DFT results

We ran B3LYP on SnSi3 [Fmm2] and found that its calculated band gap is 1.21 eV. We ran HSE06@PBE on MoWS4 [P-6m2, #187] (biaxial ε∥ = +1%, (0001) plane) and found that its calculated band gap is 1.27 eV. As measured, unstrained MoWS4 (alloy, P63/mmc) has a band gap of 1.4 eV (photoluminescence at ambient conditions). We ran LDA on Ga5AlN6 [Cm, #8] and found that its calculated band gap is 2.13 eV. We ran GGA-PBE on Cu2Co [C2/m, #12] and found that its calculated band gap is 0.00 eV. We ran HSE on TiZrS4 [P-3m1, #164] (biaxial ε∥ = +1%, (0001) plane) (remark: doubtful: the step to a band edge, which was taken from another method's bands, may not hold here) and found that its calculated band gap is 0.82 eV. We ran HSE06@PBE on a 2D sheet of SnSe2 (biaxially strained in plane by +1%) and found that its calculated band gap is 1.43 eV. When AlHf4N3 [P63/mmc, #194] is calculated with LDA, the calculated band gap is 0.00 eV. When NbKO3 [Amm2, #38] is calculated with GGA-PBE (remark: doubtful: the cell may not be fully relaxed), the calculated band gap is 2.21 eV. We ran GLLB-SC on B1 AgCl (+0.8% [001] uniaxial strain) and found that its calculated band gap is 2.37 eV. As measured, unstrained AgCl (Fm-3m) has a band gap of 3.2 eV (298 K). We ran HSE06@PBE on LaYAl2O6 [R32] (+1.6% biaxial strain in the (0001) plane, other dimensions held) and found that its calculated band gap is 6.73 eV. We ran HSE06@PBE on ilmenite-type NbLiO3 [R-3, #148] and found that its calculated band gap is 5.88 eV. In the lab, NbLiO3 (R3c) shows a band gap of 4.0 eV (approximate). When HfCaO2F2 [R3m, #160] is calculated with HSE06@PBE, the calculated band gap is 7.53 eV. When S [P3221, #154] is calculated with HSE06@PBE, the calculated band gap is 3.61 eV. Experiment gives S (Fddd) a band gap of 2.5 eV. We ran rev-vdW-DF2 on AlGaBSb3 [Cm, #8] and found that its calculated band gap is 0.00 eV. When Sn2C [Imma, #74] (at the lattice parameters of Ge2C) is calculated with LDA, the calculated band gap is 0.00 eV. When a 2D sheet of WSeTe is calculated with GGA-PBEsol, the calculated band gap is 1.47 eV.